Compound & Symmetry & System & observed & Functional & Remark & Result \\
\hline
RhCo & R-3m & +3% (0001) biaxial strain & - & DFT-PBE & - & magnetization M 1.25 μB per atom \\
Al3Ta2N3O4 & I-4m2 & - & - & PW91 & - & density of states within about 0.4 eV of the Fermi energy 0.104 states/eV per atom \\
KHF2 (potassium bifluoride) & I4/mcm & +2.4% (110) biaxial strain, out-of-plane dimension fixed & - & DFT (LDA) & - & ε(0) 5.7 \\
CdI2-type hafnium diselenide & - & - & a = 3.748 Å (CdI2 type), density 7.46 g/cm³ & PBE+D3(BJ) & - & lattice constant a 3.718 Å; c lattice constant 6.087 Å; ρ 7.667 g cm⁻³; nearest-neighbor distance averaged over all atoms 2.670 Å; min. NN distance for Hf 2.670 Å \\
Cu3In & P-3m1 & - & - & vdW-DF & - & average v_F 9.699 10⁵ m/s \\
InGa5As2N8 & P-42m & - & - & MACE-MPA-0 (machine-learned potential) & without LO-TO splitting & maximum zone-center phonon frequency (no LO-TO splitting) 521 cm^-1 \\
Y2Mn3Ge5 & Ibam & - & - & DFT-PBE & - & volume per atom 17.0 Å³/atom \\
In5Al3N8 & P1 & - & - & PET-OMat-S (machine-learned potential) & - & relative energy vs. the C2/m ordering with 50% heteroatomic pairs -309.7 meV/atom \\
PtSb2 (platinum diantimonide) & P-3m1 & - & PtSb2 (Pa-3): formation enthalpy -159.6 kJ/mol, or -0.5514 eV/atom (powder, high-temperature direct synthesis calorimetry) & DFT-r2SCAN & - & formation energy -0.36 eV per atom \\
L12 Pt3Ga & Pm-3m & - & - & DFT-PBEsol & - & density of states within about 0.2 eV of the Fermi energy 0.648 states/eV per atom; average v_F 3.512 10⁵ m/s \\
GaAl3N4 & P3m1 & -1.5% (0001) biaxial strain & Al0.75Ga0.25N (alloy, wurtzite, P63mc): band gap 5.25 eV (film, 300 K, deep-UV photoluminescence) & PBE0@PBE & - & theoretical smallest valence-to-conduction band gap at the same k-point 5.437 eV \\
Pb2ZrRuO6 & Fm-3m & under 8 GPa pressure & - & DFT-PBEsol & - & volume per atom 12.6 Å³/atom \\
NaLiTaNbO6 & R3 & - & - & HSE06@PBE & - & theoretical smallest valence-to-conduction band gap at the same k-point 5.085 eV \\
W2SnGeO8 & Cmm2 & - & - & DFT (LDA) & doubtful: the gap is so narrow that the bands may be crossed or inverted & theoretical E_g 0.10 eV \\
FeNi2 & I4/mmm & - & - & MACE-MPA-0 (machine-learned potential) & - & energy relative to the Cmmm phase 15.15 meV/atom \\
In3P2As & P3m1 & - & - & GW (G0W0 from PBE) & - & theoretical E_g 0.84 eV \\